DFT results

formula  space group  system  measured  functional  remark  highest zone-center phonon frequency [cm⁻¹]
SiGe  Cm  +1.6% biaxial strain in the (010) plane  Si0.5Ge0.5 (diamond-type random alloy, Fd-3m): highest zone-centre phonon 490 cm⁻¹ (film, 300 K, Raman scattering)  MACE-MPA-0 (machine-learned potential)  without LO-TO splitting  389
BiYO3  Pmm2, no. 25  -  -  PBE+D3(BJ)  without LO-TO splitting  529